DFT results

carbon dioxide phase I / r2SCAN+rVV10 / ν_VRH: 0.305 [observed: Poisson's ratio = 0.26 (80 K)]
ScPd3B (Pm-3m) / r2SCAN / ν_VRH: 0.436
La2Si2O7 (Fd-3m) / PBEsol / ν_VRH: 0.295 / isotropic aggregate VP: 7.517 km/s / polycrystalline transverse sound velocity: 4.050 km/s / Debye temperature derived from elastic moduli: 600.5 K
scandium lead oxide Sc₃PbO (Pm-3m) / PBEsol / ν_VRH: 0.353 / isotropic aggregate VP: 4.658 km/s / polycrystalline transverse sound velocity: 2.222 km/s / Debye temperature derived from elastic moduli: 287.6 K
WCu7 (Fm-3m) / PBEsol / ν_VRH: 0.353 / isotropic aggregate VP: 4.926 km/s / polycrystalline transverse sound velocity: 2.349 km/s / Debye temperature derived from elastic moduli: 342.8 K
Mn-Cu-Ga compound MnCu₂Ga (Fm-3m), initial symmetry I4/mmm / MACE-MPA-0 (machine-learned potential) / ν_VRH: 0.364
GaS (Pnnm) / PBEsol (remark: doubtful) / ν_VRH: 0.182 / isotropic aggregate VP: 3.809 km/s / polycrystalline transverse sound velocity: 2.376 km/s / Debye temperature derived from elastic moduli: 286.9 K [observed: GaS (hexagonal, P63/mmc): Debye temperature = 215 K]
Ta-Ru compound Ta₃Ru (Pm-3n) / PBEsol / ν_VRH: 0.321 / isotropic aggregate VP: 4.889 km/s / polycrystalline transverse sound velocity: 2.512 km/s / Debye temperature derived from elastic moduli: 327.9 K
cadmium lanthanum manganese oxide CdLa₂MnO₆ (R-3) / PBEsol / ν_VRH: 0.384 / isotropic aggregate VP: 5.243 km/s / polycrystalline transverse sound velocity: 2.278 km/s / Debye temperature derived from elastic moduli: 328.0 K
rhodium silicide Rh₇Si (Fm-3m) / r2SCAN / ν_VRH: 0.274 / isotropic aggregate VP: 6.409 km/s / polycrystalline transverse sound velocity: 3.574 km/s / Debye temperature derived from elastic moduli: 497.1 K
vacancy-ordered double perovskite cesium hexaiodotellurate / HSE06 / ν_VRH: 0.272 / isotropic aggregate VP: 1.712 km/s / polycrystalline transverse sound velocity: 0.958 km/s / Debye temperature derived from elastic moduli: 87.50 K
W-Sn compound W₃Sn (Pm-3n) / HSE06 / ν_VRH: 0.295 / isotropic aggregate VP: 5.112 km/s / polycrystalline transverse sound velocity: 2.758 km/s / Debye temperature derived from elastic moduli: 359.6 K
MgZr3P (Pm-3m) / PBEsol / ν_VRH: 0.272 / isotropic aggregate VP: 6.043 km/s / polycrystalline transverse sound velocity: 3.384 km/s / Debye temperature derived from elastic moduli: 393.7 K
calcium carbide Ca₂C (Fm-3m) / optB86b-vdW / ν_VRH: 0.271 / isotropic aggregate VP: 6.249 km/s / polycrystalline transverse sound velocity: 3.501 km/s / Debye temperature derived from elastic moduli: 426.7 K
Ti-Mn-Ir-Sn compound TiMnIrSn (F-43m) / BLYP / ν_VRH: 0.308 / isotropic aggregate VP: 5.093 km/s / polycrystalline transverse sound velocity: 2.684 km/s / Debye temperature derived from elastic moduli: 355.1 K
tin cadmium sulfide Sn₃CdS₄ (Pm-3m), lattice fixed to that of Sn₃ZnS₄ / PBEsol / ν_VRH: 0.330 / isotropic aggregate VP: 4.474 km/s / polycrystalline transverse sound velocity: 2.255 km/s / Debye temperature derived from elastic moduli: 269.3 K
Ti-Ir compound TiIr₅ (F-43m), lattice fixed to that of TiCo₅ / PBEsol / ν_VRH: 0.361 / isotropic aggregate VP: 7.569 km/s / polycrystalline transverse sound velocity: 3.534 km/s / Debye temperature derived from elastic moduli: 526.6 K
potassium lead tantalum oxide KPbTa₂O₆ (Fm-3m) / PBEsol / ν_VRH: 0.310 / isotropic aggregate VP: 5.999 km/s / polycrystalline transverse sound velocity: 3.150 km/s / Debye temperature derived from elastic moduli: 446.8 K
Cs2KCrF6 (Fm-3m) / HSE06 / ν_VRH: 0.283 / isotropic aggregate VP: 3.770 km/s / polycrystalline transverse sound velocity: 2.075 km/s / Debye temperature derived from elastic moduli: 259.5 K
lead pyrotantalate (Pb₂Ta₂O₇) (Fd-3m), lattice fixed to that of Ca₂Ta₂O₇ / r2SCAN / ν_VRH: 0.314 / isotropic aggregate VP: 5.933 km/s / polycrystalline transverse sound velocity: 3.090 km/s / Debye temperature derived from elastic moduli: 438.1 K
potassium calcium tantalum oxide KCaTa₂O₆ (Fm-3m) / PBEsol / ν_VRH: 0.283 / isotropic aggregate VP: 6.986 km/s / polycrystalline transverse sound velocity: 3.845 km/s / Debye temperature derived from elastic moduli: 547.2 K
beryllium osmium germanide Be₄OsGe (F-43m) / PBEsol / ν_VRH: 0.305 / isotropic aggregate VP: 5.874 km/s / polycrystalline transverse sound velocity: 3.109 km/s / Debye temperature derived from elastic moduli: 487.8 K
zirconium nickel tin half-Heusler / PBEsol / ν_VRH: 0.253 / isotropic aggregate VP: 5.492 km/s / polycrystalline transverse sound velocity: 3.158 km/s / Debye temperature derived from elastic moduli: 393.9 K [observed: Poisson's ratio = 0.262 (half-Heusler, polycrystal, PECS sintered), Debye temperature = 398 K (from elastic constants, speeds of sound)]
A15 Nb₃Ir / PBEsol / ν_VRH: 0.304 / isotropic aggregate VP: 5.740 km/s / polycrystalline transverse sound velocity: 3.048 km/s / Debye temperature derived from elastic moduli: 397.1 K [observed: Debye temperature = 409 K (A15)]
V-Fe compound V₃Fe (Pm-3n) / PBEsol / ν_VRH: 0.308 / isotropic aggregate VP: 7.201 km/s / polycrystalline transverse sound velocity: 3.794 km/s / Debye temperature derived from elastic moduli: 550.3 K
nickel copper oxide Ni₃CuO (Pm-3m) / BEEF-vdW / ν_VRH: 0.378 / isotropic aggregate VP: 5.236 km/s / polycrystalline transverse sound velocity: 2.321 km/s / Debye temperature derived from elastic moduli: 349.4 K
Ta-Ni-Al compound Ta₆NiAl (Pm-3) / PBEsol / ν_VRH: 0.309 / isotropic aggregate VP: 4.662 km/s / polycrystalline transverse sound velocity: 2.450 km/s / Debye temperature derived from elastic moduli: 320.4 K
Sn4GaS8 (F-43m) / r2SCAN / ν_VRH: 0.366 / isotropic aggregate VP: 3.932 km/s / polycrystalline transverse sound velocity: 1.805 km/s / Debye temperature derived from elastic moduli: 210.9 K
Br2 F4 Pb3 (P-3m1) / HSE06 (remark: doubtful: two programs disagree under PBEsol) / ν_VRH: 0.285
Mg-Nb-Os-Al compound MgNbOsAl (F-43m) / vdW-DF / ν_VRH: 0.312 / isotropic aggregate VP: 5.413 km/s / polycrystalline transverse sound velocity: 2.827 km/s / Debye temperature derived from elastic moduli: 372.0 K
Ge1 Sb1 Ti6 (Pm-3) / PBEsol / ν_VRH: 0.340 / isotropic aggregate VP: 5.622 km/s / polycrystalline transverse sound velocity: 2.768 km/s / Debye temperature derived from elastic moduli: 365.1 K
V-Mn-Fe-Ga compound VMnFeGa (F-43m) / rVV10 / ν_VRH: 0.282 / isotropic aggregate VP: 6.643 km/s / polycrystalline transverse sound velocity: 3.659 km/s / Debye temperature derived from elastic moduli: 529.0 K